DFT (PBEsol) predicts that neutral Ge on the Si site (Ge_Si) (site 1 of 3) in GeSi5 (space group P2/c, No. 13) (periodic cell with 48 atoms) has a theoretical widest DOS gap near the Fermi level E_F of 0.401 eV and a theoretical E_LUMO − E_HOMO of 0.401 eV.
hybrid DFT (HSE06) gives Ta substituting for Sr in Sr2SnO4 (space group Cmce) (1 in 8) a theoretical widest DOS gap near the Fermi level E_F of 2.214 eV and a theoretical E_LUMO − E_HOMO of 0.000 eV. Measurements on undoped Sr2SnO4 (Cmce) find an optical gap of 4.6 eV (roughly, at an unstated temperature, by optical absorption).
DFT (r2SCAN) gives the neutral Te vacancy (V_Te) (site 3 of 5) in ordered Mg0.8Cd0.2Te (space group R3m, No. 160) (periodic cell with 30 atoms) a theoretical widest DOS gap near the Fermi level E_F of 1.708 eV and a theoretical E_LUMO − E_HOMO of 1.708 eV.
DFT (PBEsol) predicts that the neutral Na vacancy (V_Na) in AgNaF6 (space group R-3, No. 148) (periodic cell with 32 atoms) has a theoretical widest DOS gap near the Fermi level E_F of 1.543 eV and a theoretical E_LUMO − E_HOMO of 0.000 eV.